- AgAlO2 (P63/mmc): PET-MAD-S 1.6 (machine-learned potential) volume 11.0 Å^3/atom [expt.: volume = 11.09 Å³/atom (diffraction)]
- stannite Cu2HgGeS4 (No. 121): PET-OMAD-S (machine-learned potential) volume 19.4 Å^3/atom [expt.: volume = 19.84 Å³/atom (diffraction)]
- orthorhombic tridymite (SiO2) (No. 20), (001) in-plane biaxial strain of -0.5%: non-SCC DFTB (tight binding) volume 13.8 Å^3/atom [expt.: unstrained SiO2 (C2221): volume = 15.08 Å³/atom (diffraction)]
- cubic Sr2AuAs (No. 225): r²SCAN+D3(BJ) volume 27.0 Å^3/atom